First-principles data

With r²SCAN, we obtain for Fe4B3 [C2/c] a density of electronic states g(E) within roughly 0.4 eV on either side of the Fermi level of 0.467 states/eV per atom, a DOS spin polarization near EF of -27.35 % and a largest atomic spin magnetic moment of 2.167 μB.
Calculations on wurtzite ZnO [P63mc] (-0.8% uniaxial strain along [1-100]) with MACE-MPA-0 (machine-learned potential) (remark: without LO-TO splitting) yield a maximum zone-center phonon frequency (no LO-TO splitting) of 506 cm^-1. In experiments on unstrained ZnO (P63mc), the highest zone-centre phonon is 551.7 cm⁻¹ (single crystal, 10 K, inelastic neutron scattering).
With PET-MAD-S 1.6 (machine-learned potential), we obtain for KAlF4 [I-4m2] an atomic volume of 15.3 Å³ per atom. Measurements on KAlF4 (P4/mbm) find a volume of 13.06 Å³/atom (diffraction).
Calculations on ZnSiO3 [Ibam] (-1% biaxial strain in the (100) plane) with GGA-PBEsol yield an average electron effective mass of 0.46 mₑ.
With SevenNet-l3i5 (machine-learned potential), we obtain for Co2Ag2AlBi [P3m1] an atomic volume of 17.9 Å³ per atom.
Calculations on VMoN2 [P3m1] (-1.5% biaxial strain parallel to (0001), zero out-of-plane strain) with MACE-MPA-0 (machine-learned potential) yield an energy difference ΔE with respect to the unstrained lattice of 10.98 meV per atom and an average in-plane stress (σxx + σyy)/2 (tensile > 0) of -12.92 GPa.
With rSCAN, we obtain for NbMo3S3Se2Te3 [Pm] (remark: doubtful) a density of electronic states g(E) within roughly 0.4 eV on either side of the Fermi level of 0.282 states/eV per atom.
With LDA, we obtain for Sc3CoC4 [Immm] (ε_[100] = -1%, uniaxial) a density of electronic states g(E) within roughly 0.2 eV on either side of the Fermi level of 0.387 states/eV per atom, an energy difference ΔE with respect to the unstrained lattice of 0.917 meV per atom and a stress along the uniaxial loading direction (positive for tension) of -2.695 GPa.
Calculations on D023 zirconium trialuminide [I4/mmm] ((001) biaxial strain, ε = +3%) with GGA-PBE yield a density of electronic states g(E) within roughly 0.2 eV on either side of the Fermi level of 0.309 states/eV per atom, an energy difference ΔE with respect to the unstrained lattice of 22.70 meV per atom and an average in-plane stress (σxx + σyy)/2 (tensile > 0) of 6.470 GPa.
Calculations on SnCSi [Cm] with GGA-PBE yield an atomic volume of 17.0 Å³ per atom.
Calculations on Sc2InAlN4 [Cm] (at 2.5 GPa) with GGA-PBE yield a lowest ω_opt(Γ) (< 0 if imaginary) of 147.4 cm^-1 and a mean high-frequency relative permittivity of 8.671.
With PBE+D4, we obtain for Sr2SeSO2 [Cc] ((001) biaxial strain, ε = +3%) an atomic volume of 22.4 Å³ per atom.